LaPdBi (F-43m): calculated and measured properties

### Lattice constant a
| source | value | notes |
|---|---|---|
| LDA | 6.784 Å | calculated |
| r2SCAN+rVV10 | 6.888 Å | calculated |
| r2SCANh | 6.913 Å | calculated |
| PBE | 6.956 Å | calculated |
| rVV10 | 7.015 Å | calculated |
| vdW-DF3-opt2 | 6.896 Å | calculated |
| HSE06 | 6.907 Å | calculated |
| PBEsol | 6.843 Å | calculated |
| r2SCAN0 | 6.899 Å | calculated |
| r2SCAN | 6.924 Å | calculated |
| PBE+D3 | 6.862 Å | calculated |
| PBE0 | 6.908 Å | calculated |
| r2SCAN+D4 | 6.903 Å | calculated |
| HSE06+D3 | 6.773 Å | calculated |
| expt. | 6.82 Å | - |

### Young's modulus
| source | value | notes |
|---|---|---|
| r2SCAN+D4 | 92.9 GPa | calculated |
| rev-vdW-DF2 | 86.9 GPa | calculated |
| PBEsol | 94.9 GPa | calculated |
| MS2 | 97.3 GPa | calculated |
| r2SCAN | 90 GPa | calculated |
| revPBE | 78.7 GPa | calculated |
| vdW-DF-cx | 92.9 GPa | calculated |
| r2SCAN+D3 | 95.2 GPa | calculated |
| LDA | 100 GPa | calculated |
| SCAN | 97.5 GPa | calculated |
| PBE0 | 97.1 GPa | calculated |
| PBE | 83.2 GPa | calculated |
| HSE06 | 95.5 GPa | calculated |
| HSEsol | 104 GPa | calculated |
| expt. | 83 GPa | half-Heusler, polycrystal, PEM |

### Band gap
| source | value | notes |
|---|---|---|
| r2SCANh | 0.65 eV | calculated |
| r2SCAN0 | 1.10 eV | calculated |
| LDA | 0.32 eV | calculated |
| r2SCAN | 0.37 eV | calculated |
| HSE06+D3 | 0.49 eV | calculated |
| r2SCAN+D3 | 0.38 eV | calculated |
| MS2 | 0.31 eV | calculated |
| PBEsol | 0.30 eV | calculated |
| PBE0 | 1.03 eV | calculated |
| PBE | 0.25 eV | calculated |
| BEEF-vdW | 0.19 eV | calculated |
| RPBE | 0.14 eV | calculated |
| HSE06, corrected for spin-orbit coupling | 0.23 eV | calculated |
| SCAN | 0.42 eV | calculated |
| expt. | 0.05 eV | polycrystal, Arrhenius slope of high-temperature resistivity |
| expt. | 0.05 eV | polycrystal, thermal activation of resistivity above room temperature |